Calculated properties

| Crystal | Space group | Case | Theory | Remark | Result | experimental value |
|---|---|---|---|---|---|---|
| Si2SeS3 | C2 | - | PBEsol+D3(BJ) | - | volume per atom 21.2 Å³/atom | - |
| ScBiO3 | C2/m | - | r²SCAN | - | static relative permittivity 25.1 | - |
| In3GaS3Se3 | R3 | - | r²SCAN | - | lattice constant a 6.660 angstrom; unit cell dimension c 17.94 angstrom; density 5.403 g/cm^3; mean distance to the closest neighbouring atom 2.567 angstrom; shortest center-to-vertex distance in the Se coordination polyhedron 2.646 angstrom; maximum first-shell Se–neighbour separation r_max 2.819 angstrom | - |
| LaCo2SiGe | I4mm | - | r²SCAN | - | volume per atom 16.5 Å³/atom | - |
| Sr2La2Ag2SeS5 | Cm | - | GGA-PBEsol | - | bulk modulus B 53 GPa | - |
| PdAg3 | I4/mmm | - | r²SCAN | without LO-TO splitting | highest phonon wavenumber at q = 0 (without LO–TO splitting) 181 1/cm | - |
| Fr5HBr4 | I4/m | - | GGA-PBEsol | - | formation energy -1.46 eV per atom | - |
| V2RhC | P63/mmc | - | GGA-PBEsol | - | C33 484.0 GPa; C44 88.99 GPa; ν (Hill average) 0.306; polycrystalline longitudinal elastic wave velocity vl 7.207 km s⁻¹; polycrystalline transverse sound velocity 3.808 km s⁻¹; Debye temperature (elastic) 567.1 K | - |
| CoCu7 | Fmmm | - | BEEF-vdW | - | formation energy 0.08 eV per atom | - |
| Nb2Ni3Co | R-3m | - | GGA-PBEsol | - | C33 410.9 GPa; C44 109.7 GPa; ν (Hill average) 0.309; polycrystalline longitudinal elastic wave velocity vl 6.392 km s⁻¹; polycrystalline transverse sound velocity 3.362 km s⁻¹; Debye temperature (elastic) 482.9 K | - |
| Sr2Ca2Ru4SiGe3 | I4mm | - | vdW-DF3-opt2 | - | D(E) averaged from about 0.4 eV below to about 0.4 eV above EF 0.462 states/eV per atom; energy relative to the composition-weighted average of SrCaRu2Ge2 and SrCaRu2Si2 in their P4mm forms -3.693 meV per atom | - |
| InSnF5 | Immm | +1.5% biaxial strain in the (001) plane | SevenNet-0 (machine-learned potential) | - | strain-induced change in total energy 3.255 meV per atom; direction-averaged in-plane stress σip (positive for tension) 1.588 GPa | - |
| KLi2F3 | Immm | -0.8% (010) biaxial strain | HSE | - | calculated band gap 9.43 eV | - |
| AgAlS2 | R-3m | -1.2% uniaxial strain along [1-100] | HSE | - | calculated band gap 2.62 eV | unstrained AgAlS2 (I-42d): band gap = 3.13 eV (single crystal, room-temperature gap) |
| Ti3Mo | Cmmm | - | GGA-PBEsol | - | lowest zone-center optical phonon frequency (negative if imaginary) 98.19 1/cm | - |
| BaCu2 | P6/mmm | - | GGA-PBEsol | - | lattice constant a 4.302 angstrom; unit cell dimension c 4.380 angstrom; density 6.254 g/cm^3; mean distance to the closest neighbouring atom 2.760 angstrom | - |
| Ti6O | P-31m | under biaxial strain of +2% in the (11-20) plane, other dimensions fixed | GGA-PBEsol | without LO-TO splitting | highest phonon wavenumber at q = 0 (without LO–TO splitting) 495 1/cm | - |
| YIr | P63/mmc | - | GGA-PBEsol | - | C13 112.6 GPa; C33 213.9 GPa; C44 45.35 GPa; ħω_p,c 6.959 eV; ρ × λ (directional average) 10.04 10⁻¹⁶ Ω m²; ρ0λ within the basal plane 15.63 10⁻¹⁶ Ω m² | - |
| VRuCoSi3 | R3m | +1% (0001) biaxial strain | N12 | - | D(E) averaged from about 0.2 eV below to about 0.2 eV above EF 0.872 states/eV per atom; strain-induced change in total energy 2.539 meV per atom; direction-averaged in-plane stress σip (positive for tension) 2.416 GPa | - |
| BN | Fmm2 | under +3% shear between [100] and [010] | vdW-DF3-opt2 | - | calculated Eg (direct) 4.514 eV | BN (hexagonal (h-BN), P63/mmc): smallest direct gap = 6.45 eV (film, doped, 300 K, photocurrent excitation spectroscopy) |
| Cs2YbCl4 | I4/mmm | +1.5% (001) biaxial strain | r²SCAN | - | lowest zone-center optical phonon frequency (negative if imaginary) 35.83 1/cm | - |
| B1 MgTe | - | - | r²SCAN | - | bulk modulus B 51 GPa | - |
| Co2Al2Si | P-3m1 | [0001] axis strained uniaxially by +1% | MACE-MPA-0 (machine-learned potential) | without LO-TO splitting | highest phonon wavenumber at q = 0 (without LO–TO splitting) 344 1/cm | - |
| BeHg3Te4 | I-42m | - | rVV10 | without LO-TO splitting | highest phonon wavenumber at q = 0 (without LO–TO splitting) 396 1/cm | - |
| AuAsTe4 | C2/m | at 1.5 GPa | HSE | - | volume per atom 25.9 Å³/atom | - |
| Li2O | Fm-3m | +4.5% shear strain between [001] and [110] | DSH | - | calculated Eg (direct) 9.275 eV | - |
| hexagonal β-CuCNS | - | - | HSE | - | calculated Eg (direct) 3.668 eV | CuCNS (rhombohedral beta-CuCNS, R3m): smallest direct gap = 3.84 eV (film, UV-vis absorption) |
| TiPtSi | P63mc | - | r²SCAN-L | - | D(E) averaged from about 0.2 eV below to about 0.2 eV above EF 0.340 states/eV per atom | - |
| beta-PbO2 | P42/mnm | +2.4% biaxial strain in the (100) plane | GGA-PBEsol | without LO-TO splitting | highest phonon wavenumber at q = 0 (without LO–TO splitting) 600 1/cm | unstrained PbO2 (P42/mnm): highest zone-centre phonon = 653 cm⁻¹ (Raman) |
| SnSi5 | I-4m2 | 1.5 GPa | PET-OMAD-S (machine-learned potential) | - | volume per atom 21.7 Å³/atom | - |
| LiCd2GaS4 | I-42m | - | SevenNet-0 (machine-learned potential) | - | bulk modulus B 42 GPa | - |
| Fr2AgBiCl6 | Fm-3m | - | PET-MAD-S 1.6 (machine-learned potential) | - | bulk modulus B 29 GPa | - |